Simulation summary

Formula & Space group & Case & Theory & Remark & Result & expt. \\
\hline
GaP (gallium monophosphide) & - & (110) face, 3.8 Å thick & LDA & doubtful: it includes the strain energy of another functional's geometry & surface formation energy 0.81 J m-2 & surface energy 1.5 J/m² (single crystal, (110) face, indentation bend fracture) \\
SrPtSb & P$\bar{6}$m2 & substitutional Sn impurity at the Sb site (Sn$_{\mathrm{Sb}}$), 25% Sn-doped, at a (0001) biaxial strain of +0.75% (ordered structure's axes) & PBEsol & - & lattice constant a 4.545 Å; c-axis length 4.386 Å; average of the 3 shortest interatomic distances from the doping site 2.620 Å; change in cell volume per atom -0.208 % & - \\
Fe$_{2}$CoNi$_{2}$(110) surface & I4/mmm & 3.5 Å thick & MACE-MPA-0 (machine-learned potential) & - & surface formation energy 2.15 J m-2 & - \\
MgZn2O3 & P3m1 & Cu substituting for Mg (site 1 of 2), 1 in 6 & r²SCAN & - & total magnetic moment per cell 1 Bohr magnetons; highest spin moment of any atom 0.677 Bohr magnetons & - \\
SnGeSi4O12 & C2 & - & r²SCAN & doubtful & m$_{h}$* (harmonic average over directions) 2.998 mₑ & - \\
B1 scandium monophosphide(001) surface & - & 15.8 Å thick & PBEsol & - & surface formation energy 0.89 J m-2 & - \\
BiSb$_{3}$Te$_{6}$ & Cm & two-dimensional crystal, 2 layers thick & PBE+D3(BJ) & - & ionisation energy 4.72 eV & - \\
HfZrMo$_{2}$C$_{4}$(010) surface & C2/m & 7.9 Å thick & PBE & doubtful: it includes the strain energy of another functional's geometry & surface formation energy 2.89 J m-2 & - \\
In$_{2}$Al$_{2}$As$_{3}$P & Fmm2 & neutral vacant As site (Va$_{\mathrm{As}}$) (site 2 of 2), 40-atom supercell & PBE & - & mean outward displacement of first-shell atoms from the defect site -0.215 Å; maximum host-atom displacement 0.629 Å & - \\
In$_{5}$P$_{2}$Sb$_{3}$(100) surface & Imm2 & 6.6 Å thick & HSE03 & - & electron affinity 4.36 eV & - \\
SbSI (antimony sulphoiodide) & Pnma & - & GW (G₀W₀@PBEsol) & - & theoretical bandgap 2.17 eV & band gap 1.89 eV (paraelectric orthorhombic Pnma, single crystal, 300 K, optical absorption spectroscopy) \\
WIrO4 & Cmmm & (100) surface, 13.2 Å film & r²SCAN & - & density of electronic states g(E) within roughly 0.2 eV on either side of the Fermi level 0.451 states/eV per atom & - \\
Se (elemental selenium) & P3$_{1}$21 & - & PET-OMat-S+D3(BJ) (machine-learned potential) & - & elastic stiffness c44 30.16 GPa; VRH Poisson's ratio 0.252 & C44 18.3 GPa (single crystal), Poisson's ratio 0.27 \\
Ta$_{2}$O$_{5}$ (ditantalum pentoxide) & Cmmm & (110) face, 3.7 Å thick & MACE-MPA-0 (machine-learned potential) & - & surface formation energy 0.56 J m-2 & - \\
ScInN2 & Cm & - & HSE06 & - & theoretical bandgap 2.62 eV & - \\
LiO4I & I41/a & sheet, 4 layers & PBE+D3(BJ) & - & cleavage energy E$_{cl}$ 0.31 J m-2 & - \\
CdHg$_{4}$S$_{5}$ & I$\bar{4}$m2 & neutral Cd self-interstitial (Cd$_{\mathrm{i}}$), 30-atom supercell & r²SCAN & - & theoretical gap between the highest occupied and lowest unoccupied levels 0.000 eV & - \\
NiCo$_{3}$Si$_{8}$ & Cmmm & neutral Si self-interstitial (Si$_{\mathrm{i}}$), 24-atom cell, μ$_{i}$ = μ$_{i}$(pure element) & MACE-MPA-0 (machine-learned potential) & - & formation energy E$_{f}$ 3.22 eV & - \\
α-cristobalite SiO2 & P41212 & (100) surface, 7.6 Å film & PBE & - & ionisation energy 7.99 eV & SiO2 (amorphous): ionisation energy 9.4 eV \\
rock-salt NaBr & Fm-3m & (001) surface, 8.9 Å film & HSE06@PBE & - & ionisation energy 7.21 eV & - \\
BaAlGe & P$\bar{6}$m2 & - & PBE & - & volume 28.9 A^3/atom & - \\
NbSSe & P6$_{3}$mc & - & LDA & doubtful: it includes the strain energy of another functional's geometry & E$_{form}$ -1.10 eV/atom & - \\
Sb$_{3}$V$_{3}$N$_{8}$ & R3 & substitutional Ge impurity at the N site (Ge$_{\mathrm{N}}$) (next to 3 V), 1/16 substitution & PBEsol & doubtful: it includes the strain energy of another functional's geometry & substitution energy 2.18 eV & - \\
Cd$_{3}$ZnTe$_{2}$Se$_{2}$ & Cmm2 & - & PET-OMAD-S (machine-learned potential) & - & transverse elastic wave velocity in the polycrystal 1.682 km s⁻¹; Θ$_{D}$ (elastic) 182.1 K & - \\
PbSnSTe & R3m & - & PBEsol & doubtful: the gap is so narrow that the bands may be crossed or inverted & theoretical bandgap 0.11 eV & - \\
ZrCl3 & P63/mcm & - & LDA & doubtful & density of electronic states g(E) within roughly 0.4 eV on either side of the Fermi level 0.272 states/eV per atom & - \\
KAgO$_{2}$ & P2$_{1}$/c & - & WC & doubtful: it includes the strain energy of another functional's geometry & E$_{form}$ -0.63 eV/atom & - \\
Sn$_{2}$GeSi & Cm & - & revPBE & - & density of electronic states g(E) within roughly 0.2 eV on either side of the Fermi level 0.391 states/eV per atom; average v$_{F}$ 8.703 10⁵ m/s & - \\
L12 Pt3Zn & Pm-3m & - & PBEsol & - & volume 14.5 A^3/atom & volume 14.75 Å³/atom (diffraction) \\
B20 RuGe(001) surface & - & 9.7 Å thick & PBE & doubtful: it includes the strain energy of another functional's geometry & surface formation energy 1.56 J m-2 & - \\
Hf$_{3}$Zr$_{2}$N$_{5}$ & C2/m & - & optB88-vdW & - & density of electronic states g(E) within roughly 0.4 eV on either side of the Fermi level 0.310 states/eV per atom & - \\
CoAg(11$\bar{2}$0) surface & P$\bar{6}$m2 & 5.3 Å thick & PBEsol & - & total magnetic moment per atom 0.90 μ_B/atom & - \\